Task: estimate the DD-RSH-CAM result for krypton in Fm3̄m, cubic.
Answer: calculated band gap 12.54 eV
Experimentally, Kr (solid) has a band gap of 11.6 eV (direct).

Q: What does MGGAC give for SrGeF in R-3m (+6.75% shear strain between [1-100] and [11-20])?
A: The calculated band gap is 1.06 eV.

Task: estimate the HSE06 hybrid DFT result for Al₄N₂AsSb in P4̄m2, tetragonal (on the lattice of Ga4N2AsSb).
Answer: calculated band gap 0.00 eV

Task: estimate the HSE12 result for MgBe₃Ge₄P₈ in C2, monoclinic (-1.5% biaxial strain in the (001) plane).
Answer: calculated band gap 1.85 eV

Q: What does HISS give for Mn₃Pt₅ in P2/m, monoclinic (+1% biaxial strain in the (001) plane, other dimensions held)?
A: The calculated band gap is 0.00 eV.

Q: What does HSE06 hybrid DFT give for MgCd3Zn2O6 in Cm?
A: The calculated band gap is 1.81 eV.

Task: estimate the HSE03 result for TiMnIrRu in P4/nmm, tetragonal.
Answer: calculated band gap 0.00 eV

Task: estimate the HSE06 hybrid DFT result for ordered Al₀.₅In₀.₅B₄P₃Sb₂ in Pm, monoclinic.
Answer: calculated band gap 0.76 eV

Q: What does DFT (PBEsol) give for TiNi2Al in Fm-3m (+1.6% biaxial strain in the (001) plane, other dimensions held)?
A: The calculated band gap is 0.00 eV.
Measurements on unstrained TiNi2Al (Heusler, Fm-3m) find a band gap of 0 eV (a metal, no gap).

Task: estimate the mBEEF result for TeO2 in C2/c (+3% shear strain between [100] and [010]).
Answer: calculated band gap 3.03 eV
Experimentally, unstrained TeO2 (amorphous) has an optical gap of 3.37 eV.

Q: What does HSE03 give for C10H7F2N3O in P-1?
A: The calculated band gap is 4.14 eV.

Q: What does r2SCAN meta-GGA give for calcium sulfite in P2₁/c, monoclinic?
A: The calculated band gap is 5.39 eV.

Task: estimate the r2SCAN meta-GGA result for AgFe₂GaTe₄ in Aem2, orthorhombic (remark: not the ground state).
Answer: calculated band gap 0.00 eV

Task: estimate the r²SCAN+rVV10 result for anticotunnite magnesium silicide (+1.6% uniaxial strain along [001]).
Answer: calculated band gap 0.00 eV
Measurements on unstrained Mg2Si (antifluorite, Fm-3m) find a band gap of 0.77 eV (0 K).

Task: estimate the HSE06@PBE result for zinc sulfide in P6₃/mmc, hexagonal.
Answer: calculated band gap 1.34 eV
Measurements on ZnS (phase not stated) find a band gap of 3.6 eV (300 K).

Task: estimate the PBEsol+DMFT result for Ta₄CoFe₃ in P4/mmm, tetragonal.
Answer: calculated band gap 0.00 eV

Q: What does HSE06 hybrid DFT give for Ba₂PbBr₃I₃ in P6̄2c, hexagonal?
A: The calculated band gap is 3.02 eV.

Task: estimate the HSE06 hybrid DFT result for Ga₇N₂P₅ in I4̄m2, tetragonal (+2.25% uniaxial strain along [001], other dimensions held).
Answer: calculated band gap 1.09 eV

Task: estimate the SOGGA11-X result for Ca₂PbCl₆ in P3̄1m, trigonal (+1.5% biaxial strain in the (0001) plane, other dimensions held).
Answer: calculated band gap 6.65 eV

Task: estimate the GW (G0W0 from r²SCAN) result for PbSnCd₂Se₄ in R3m, rhombohedral.
Answer: calculated band gap 0.48 eV

Q: What does HSE06 hybrid DFT give for Mg4La4N4SO3 in Cm (+1.5% biaxial strain in the (001) plane)?
A: The calculated band gap is 1.85 eV.

Task: estimate the r2SCAN meta-GGA result for Nb₃TaVN₅ in Cm, monoclinic.
Answer: calculated band gap 0.00 eV

Q: What does HSE06 hybrid DFT give for ordered Sr₀.₅Ca₀.₅Mg₂O₃ in C2/m, monoclinic (+1.5% biaxial strain in the (001) plane)?
A: The calculated band gap is 4.84 eV.

Task: estimate the HSE06 hybrid DFT result for CuCo₂Al₃ in I4/mmm, tetragonal (+2.25% shear strain between [100] and [001]).
Answer: calculated band gap 0.00 eV

Task: estimate the DFT (PBEsol) result for B20-type manganese monogermanide (+3% uniaxial strain along [001], other dimensions held).
Answer: calculated band gap 0.00 eV
Measurements on unstrained MnGe (P213) find a band gap of 0 eV (a metal, no gap).

Q: What does r²SCANh give for Ag₂MnSiSe₄ in I4̄, tetragonal (on the lattice of Na2MnSiSe4)?
A: The calculated band gap is 1.50 eV.

Task: estimate the HSE06 hybrid DFT result for SrCrF₄ in I4/mcm, tetragonal (spins ferromagnetic).
Answer: calculated band gap 4.36 eV

Q: What does HSE06+D3(BJ) give for C₅H₅ClIAs in P2₁/m, monoclinic?
A: The calculated band gap is 3.26 eV.

Q: What does SOGGA11-X give for MgBePbGeAs₄ in C2, monoclinic (remark: doubtful)?
A: The calculated band gap is 2.28 eV.

Q: What does HSE06 hybrid DFT give for PdPt₂SbTe in P2₁/m, monoclinic?
A: The calculated band gap is 0.00 eV.

Q: What does HSE06+D3 give for AuS2Cl in C2221?
A: The calculated band gap is 1.73 eV.

Q: What does GW (G0W0 from PBE) give for Ruddlesden–Popper Li₂SrNb₂O₇ in I4/mmm, tetragonal (-0.5% biaxial strain in the (001) plane)?
A: The calculated band gap is 3.03 eV.